Simulation summary

| Compound | Symmetry | Case | Theory | Theoretical E_gap [eV] | lab value |
|---|---|---|---|---|---|
| HfZrTi₂N₄ | No. 123 | - | HSEsol | 0.0 | - |
| BaAlGeH | No. 156 | under an applied pressure of 8 GPa | HSE06 | 1.1 | - |
| rock-salt ZrN | Fm-3m | -3% biaxial strain in the (001) plane, other dimensions held | PBE | 0.0 | unstrained ZrN (NaCl type, Fm-3m): band gap 0 eV (a metal, no gap) |
| rock salt potassium fluoride | - | - | PW91 | 6.3 | band gap 11.0 eV (NaCl structure, approximate value) |
| GaAl₂P₃ | No. 156 | - | GW (G₀W₀@LDA) | 2.2 | - |
| anatase (titanium dioxide) | - | - | HSE03 | 3.4 | band gap 3.2 eV (anatase) |
| fluorite-type barium fluoride | - | - | vdW-DF | 6.6 | band gap 11.0 eV (cubic fluorite) |
| AlBNP | No. 156 | (0001)-plane biaxial strain: +2.4%, cell clamped out of plane | HSE06@PBE | 2.0 | - |
| delta′-NbN | P63/mmc | -1.2% biaxial strain in the (0001) plane | PBE | 0.0 | unstrained NbN (Fm-3m): band gap 0 eV (a metal, no gap) |
| ScCuS2 | P3m1 | - | BLYP | 1.0 | band gap 2.05 eV (powder, diffuse reflection spectroscopy) |
| CsAu | Pm-3m | +2.4% biaxial strain in the (110) plane | RPBE+D3 | 1.4 | unstrained CsAu (Pm-3m): band gap 2.5 eV |
| Mg2Si | Fm-3m | +3% uniaxial strain along [111], other dimensions held | HSEsol | 0.4 | unstrained Mg2Si (Fm-3m): band gap 0.77 eV (extrapolated to 0 K) |
| zinc blende indium phosphide | No. 216 | - | HSE06 | 1.3 | band gap 1.35 eV (cubic (-43m)) |
| hcp Mg | P63/mmc | - | r2SCAN+D4 | 0.0 | band gap 0 eV (hex, a metal, no gap) |
| rock-salt RbBr | Fm-3m | - | GW (G₀W₀@PBE) | 6.9 | band gap 7.4 eV (rocksalt) |
| beta-tin | No. 141 | ε_biax = +2.4% in the (001) plane | PBE+D3(BJ) | 0.0 | unstrained Sn (I41/amd): band gap 0 eV (a metal, no gap) |
| KLiTe | No. 129 | under an applied pressure of 1 GPa | r2SCANh | 3.9 | - |
| HgAl2Se4 | I-4 | on the lattice of HgAl2S4 | HSE06@PBE | 2.6 | - |
| rock salt barium selenide | No. 225 | ε_biax = -0.75% in the (001) plane | PBE0@PBE | 3.4 | unstrained BaSe (NaCl type, Fm-3m): band gap 3.42 eV (single crystal, 2 K, indirect, X conduction band to Gamma valence band) |
| SrGa4 | I4/mmm | - | r2SCAN+D3(BJ) | 0.0 | - |
| rock salt calcium sulfide | - | under an applied pressure of 4 GPa | PBE | 2.1 | CaS (Fm-3m) at ambient pressure: band gap 4.41 eV |
| GaBPSb | P3m1 | at 6 GPa | r2SCAN | 0.8 | - |
| wurtzite boron nitride | - | - | r2SCAN+rVV10 | 5.7 | BN (phase not stated): band gap 6.4 eV (300 K, indirect) |
| AlB₃N₄ | No. 115 | ε_biax = -0.75% in the (100) plane | PBE+D3(BJ) | 3.2 | - |